Computed values

| Crystal | Space group | System | measured | Method | Remark | Result |
|---|---|---|---|---|---|---|
| rhombohedral AuScF4 | R-3m | - | - | revPBE | - | volume 14.6 A^3/atom |
| trigonal ScGaN2 | P3m1 | +1.8% shear strain between [11-20] and [0001] | - | DFT (PBEsol) | doubtful | harmonic mean of the directional hole effective masses 0.734 m_0 |
| Sc2SeTe2 | - | 2D sheet, +2.4% uniaxial strain in its plane, at right angles to a shortest lattice vector, other dimensions held | - | HSE06 hybrid DFT | - | theoretical bandgap energy 1.38 eV |
| orthorhombic CdZnF4 | Cmmm | -3% uniaxial strain along [100], other dimensions held | - | AM05 | - | theoretical bandgap energy 3.26 eV |
| TiSnS4 | Imma | +0.5% uniaxial strain along [010] | - | DFT-LDA | - | volume 20.4 A^3/atom |
| orthorhombic Al2GaBNAs3 | Amm2 | - | - | SevenNet-0 (machine-learned potential) | - | bulk modulus B_0 76 GPa |
| monoclinic Ba2CoO3 | C2/c | - | - | PBE+U | - | unit cell dimension a 5.862 Å; b-axis length 11.53 Å; c lattice constant 12.60 Å; β (conventional cell) 93.40 ° |
| tetragonal MgCd4Se2Te3 | I-4m2 | +1.5% uniaxial strain along [110], other dimensions held | - | mBJ | - | theoretical E_g (direct) 1.877 eV |
| tetragonal BaPbSn2O6 | P4/mmm | - | - | MACE-MPA-0 (machine-learned potential) | - | bulk modulus B_0 137 GPa |
| orthorhombic GeSiO4 | C222_1 | +0.5% biaxial strain in the (010) plane | - | MACE-MPA-0 (machine-learned potential) | - | E_strained − E_unstrained 0.101 meV atom⁻¹; mean in-plane normal stress in the tension-positive convention 0.210 GPa |
| hexagonal TlGaSeTe | P-6m2 | - | - | PBE+D3 | - | volume 31.6 A^3/atom |
| trigonal Cu3Zn3OS5 | P3m1 | at 2 GPa | - | DFT-LDA | - | near-Fermi-level density of states (DOS, window half-width ≈ 0.4 eV) 0.233 states/eV per atom |
| orthorhombic La2TiO5 | - | +2.4% uniaxial strain along [100] | unstrained La2TiO5 (Pnma): volume 15.32 Å³/atom (diffraction) | r2SCAN meta-GGA | - | volume 15.6 A^3/atom |
| AgNiAl2 | P-6m2 | - | - | DFT (PBEsol) | - | average Fermi velocity 7.161 10⁵ m/s |
| rhombohedral Co3NiGeSi3 | R3 | - | - | SevenNet-l3i5 (machine-learned potential) | - | lowest q = 0 optical phonon frequency ν_opt (minus sign if imaginary) 145.5 cm^-1 |
| monoclinic Li2NiZrO4 | C2/m | -2.4% uniaxial strain along [010] | - | PW91 | doubtful | electron effective mass 2.35 m_0 |